Calculated properties

crystal  symmetry  system  method  remark  result  measured
Cd2Cs2S4Sr  C2/m, monoclinic  -  WC  -  volume 29.3 Å³ per atom  -
LuMoN3  Cmcm  -  PBEsol  doubtful  mean electronic relative permittivity 10.31; mean lattice thermal conductivity at 300 K 12.52 W/(m K); mean lattice thermal conductivity at 300 K with a single isotope of each element 12.65 W/(m K); long-wavelength refractive index (mean over directions) 3.211  -
Ag4S4Ti  I-42m, tetragonal  -  HSE06  -  density 4.984 g/cm³; mean distance to the nearest neighbour 2.419 Å; lattice constant a 6.048 Å; lattice constant c 11.07 Å; mean distance from S to its 5 nearest neighbours 2.521 Å  -
Ta4Cr  I4/m  -  r2SCAN  -  computed band gap 0.00 eV  -
Li2NaSSe3Ta  Cm, monoclinic  -  SG4  doubtful: it includes the strain energy of another functional's geometry  formation energy -0.96 eV per atom  -
BiNa2O6Ta  R3, rhombohedral  biaxially strained by +0.8% in the (10-10) plane  PBEsol  -  volume 12.6 Å³ per atom  -
B4GaP4Sb  I-4, tetragonal  -  HISS  -  computed band gap 2.01 eV  -
Ag3BaPb  Fmm2, orthorhombic  -  r2SCAN  -  lattice constant a 7.198 Å; lattice constant b 7.222 Å; lattice constant c 10.41 Å; density 8.203 g/cm³; mean distance to the nearest neighbour 2.965 Å; mean distance from Pb to its 5 nearest neighbours 2.837 Å  -
MnO3Ti-I  -  -  PBEsol  not the ground state  largest spin moment on one atom 4.061 μB  ordered moment 4.55 μB (powder, for Mn, 4.2 K, neutron diffraction)
Ag2S2SeSiTeZn  Cm, monoclinic  -  MACE-MPA-0 (machine-learned potential)  -  volume 24.4 Å³ per atom  -
AsBiHf  P4/nmm, tetragonal  -  PET-MAD-S 1.6 (machine-learned potential)  without LO-TO splitting  highest zone-center phonon 191 cm⁻¹  -
K2O6SnTe  R3, rhombohedral  -  PBEsol  without LO-TO splitting  highest zone-center phonon 646 cm⁻¹  -
BNi2Rh4Ti2  I4/mmm, tetragonal  -  r²SCAN+rVV10  -  density of states within about 0.2 eV of the Fermi level 0.632 states/eV per atom  -
Be3HgS2Se2  Pmm2, orthorhombic  biaxially strained by +0.8% in the (001) plane  HSE06  -  computed smallest direct gap 2.445 eV  -
Ga2V2Y  I4/mmm, tetragonal  external pressure of 20 GPa  HISS  -  volume 15.2 Å³ per atom  -
Sn2PtS4Se2  C2/m  +1% biaxial strain in the (100) plane, other dimensions held  r²SCAN50  -  computed band gap 3.12 eV  -
Al2MoNi3  P4/mmm, tetragonal  -  r2SCAN  -  lowest optical phonon at the zone centre (negative if imaginary) 131.8 cm⁻¹  -
4H-carborundum  P6_3mc, hexagonal  -  LDA  -  volume 10.1 Å³ per atom  SiC (24-layer polytype, R3m): volume 10.37 Å³/atom (diffraction)
Co3Si  Fm-3m, cubic  -  r2SCAN  -  density 7.999 g/cm³; mean distance to the nearest neighbour 2.399 Å; lattice constant a 5.541 Å; mean distance from the Co site to its 8 nearest neighbours 2.399 Å  -
Ca2S4TeZn3  R3m, rhombohedral  -  PBEsol  doubtful: the gap is so narrow that the bands may be inverted  electron effective mass 0.20 electron masses  -
PtGeSi  Imm2  -  vdW-DF-cx  -  formation energy -0.10 eV per atom  -
In2S3 (diindium trisulfide)  Cm, monoclinic  -  r²SCAN+D3(BJ)-ATM  -  volume 23.0 Å³ per atom  In2S3 (R-3c): volume 21.83 Å³/atom (diffraction)
Li7O6Ta  R3, rhombohedral  biaxially strained by -0.75% in the (11-20) plane  r2SCAN  -  static dielectric constant 12.0  -
Hg6S5Se  P3m1  -  PBEsol  -  volume 25.9 Å³ per atom  -